First-principles data

GaIn₂N₅Y₂ in #166, (10-10) biaxial strain, ε = -2.25% by r²SCANh → calculated band gap 2.51 eV
YPdSi2 in R-3m, on the lattice of YPdGe2 by HSEsol → calculated band gap 0.00 eV
α-vanadium pentoxide, +4.5% strain applied along the [010] axis by HSE06 (remark: doubtful: it relaxed to a cell whose proportions differ from the given one's by over 8%) → calculated band gap 3.76 eV; vs measured: unstrained V2O5 (Pmmn): band gap 2.34 eV
BeHg₂STe₂ in #186 by SCAN → calculated band gap 0.00 eV
O₈ScV₂Y in #82 by PBEsol → calculated band gap 2.43 eV
CdGa₄O₈Zn in #12 by AM05 → calculated band gap 1.01 eV
C₂MoN₂Nb₃ in #25 by HSE12+SOC → calculated band gap 0.00 eV
GePbSeTe in #160, in the PbSnSeTe lattice by HSE06 → calculated band gap 1.09 eV
AlCuIrPd in #216, -0.5% strain applied along the [110] axis by HSE06 → calculated band gap 0.00 eV
AgPdSn2 in P4/mmm, on the lattice of AgInSn2 by HSE06 → calculated band gap 0.00 eV
AsPSnZn in #24 by HSE06 → calculated band gap 1.15 eV
YAgSSe in Cmm2 by GW (G0W0@PBEsol) → calculated band gap 1.70 eV
disilicon dinitride oxide in #36, -0.5% strain applied along the [001] axis by HSE06 → calculated band gap 6.60 eV
In₄N₂PSb in #156, (0001)-plane biaxial strain: -3%, cell clamped out of plane by HSEsol → calculated band gap 0.00 eV
Ga₆In₂SSe₇ in #156, (0001) biaxial strain, ε = -0.5% by HSE06+D3(BJ) → calculated band gap 1.68 eV
TiZr3SSe7 in P3m1, -0.5% biaxial strain in the (0001) plane by PBEsol+DMFT → calculated band gap 0.00 eV
Mg3Ge2CN6 in C2/m by r²SCAN50 → calculated band gap 5.45 eV
MgZn3Te4 in Amm2 by HSE06 → calculated band gap 2.24 eV; vs measured: MgZn3Te4 (alloy, F-43m): band gap 2.4 eV (UV-vis-NIR transmittance)
GeSi6C in P3m1, +1.5% biaxial strain in the (0001) plane, other dimensions held by PBEsol → calculated band gap 0.00 eV
Cl₂LiRb in #129 by DD-r²SCANH+SOC → calculated band gap 8.41 eV
CdHfAs2 in R-3m by BEEF-vdW → calculated band gap 0.00 eV
Al₂P in #164 by r²SCAN+rVV10 → calculated band gap 0.00 eV
rock-salt HfN in Fm-3m, +1% biaxial strain in the (111) plane by HSE06 → calculated band gap 0.00 eV; vs measured: unstrained HfN (Fm-3m): band gap 0 eV (a metal, no gap)
HfO₂Sc in #194 by HISS → calculated band gap 0.00 eV